First-principles data

In2SnF6 (space group #12) by GGA-PBEsol -> heat of formation -2.14 eV/atom
CsMg3ZnPAs2 (space group Pmm2) by GAM -> calculated electronic band gap 1.12 eV
HfNbCSi (space group #160) by MACE-MPA-0 (machine-learned potential) -> volume 15.0 Å3/atom
AuAg4Zn4 (space group I4/mmm) by r2SCAN+D3(BJ)-ATM+SOC -> average DOS within approximately ±0.2 eV of the Fermi level 0.271 states/eV per atom
titanium monosulfide (space group #187), at 4 GPa by PET-OMAD-S (machine-learned potential) -> volume 13.9 Å3/atom [observed: TiS (R-3m) at ambient pressure: volume = 14.86 Å³/atom (diffraction)]
YScTe4 (space group #5) by PET-OMAD-S (machine-learned potential) -> volume 27.7 Å3/atom
Zr8C4N (space group P-4m2) by SevenNet-l3i5 (machine-learned potential) -> heat of formation -0.83 eV/atom
In3Ga2P2As3 (space group Imm2) by r²SCAN -> direction-averaged hole mass m_h (harmonic mean) 0.113 mₑ
Ba2RuCdN (space group #123), on the lattice of Ba2RuZnN by r²SCAN -> c33 273.1 GPa, c44 24.66 GPa, Poisson's ratio (Voigt–Reuss–Hill average) 0.303, longitudinal acoustic velocity (polycrystalline average) 4.017 km/s, S-wave velocity of the polycrystalline material 2.138 km/s, Debye characteristic temperature from elastic data 242.5 K
hexagonal SrNiO3 (space group P63/mmc) by vdW-DF -> volume 12.8 Å3/atom
Zn2CrO4 (space group #15) by MACE-MPA-0 (machine-learned potential) -> volume 14.9 Å3/atom
ZrTaV4 (space group Cm) by optPBE-vdW -> average DOS within approximately ±0.4 eV of the Fermi level 1.500 states/eV per atom
CoHfF6 (space group #148) by PBEsol+SOC -> average DOS within approximately ±0.2 eV of the Fermi level 0.922 states/eV per atom, maximum site-projected spin moment 2.697 μB, maximum absolute local orbital moment 0.324 μB
Y4Sb3Te (space group Pmm2) by r²SCAN -> average DOS within approximately ±0.2 eV of the Fermi level 0.343 states/eV per atom
Ti5Zn2Al (space group #139) by BEEF-vdW -> heat of formation -0.23 eV/atom
2H-tantalum diselenide, -2.4% uniaxial strain along [1-100] by r2SCAN+D3(BJ) -> average DOS within approximately ±0.2 eV of the Fermi level 0.762 states/eV per atom, elastic strain energy 5.863 meV atom⁻¹, σ (uniaxial, tension positive) -3.557 GPa
Ti2WCu6 (space group #191), at 4.5 GPa by GGA-PBEsol -> average DOS within approximately ±0.2 eV of the Fermi level 0.350 states/eV per atom
MnCo7 (space group Fm-3m), -1% biaxial strain in the (110) plane by GGA-PBEsol (remark: doubtful) -> average of the two in-plane principal stresses (tension taken as positive) -4.212 GPa
TiZnAl (space group #194), -1% uniaxial strain along [1-100] by r²SCAN -> lattice constant a 4.222 Å, unit-cell parameter c 5.883 Å, density 5.098 g/cc, nearest-neighbor distance averaged over all atoms 2.570 Å, shortest Zn nearest-neighbour distance 2.437 Å, longest Zn–neighbour distance in the first coordination sphere 2.449 Å
Pb3CdSeTe3 (space group Cm), +2% biaxial strain in the (001) plane by HSE -> calculated electronic band gap 1.16 eV
WNb3S7Te (space group Pm), at 1.5 GPa by DFT-LDA -> average DOS within approximately ±0.4 eV of the Fermi level 0.610 states/eV per atom
CaPdP (space group #26) by PET-OMat-S (machine-learned potential) -> Debye characteristic temperature from elastic data 347.3 K
TaMo3Te8 (space group #44) by r2SCAN+rVV10 -> average DOS within approximately ±0.4 eV of the Fermi level 0.344 states/eV per atom
CaCo5 (space group #191) by GGA-PBEsol -> lowest ω_opt(Γ) (< 0 if imaginary) 117.2 cm-1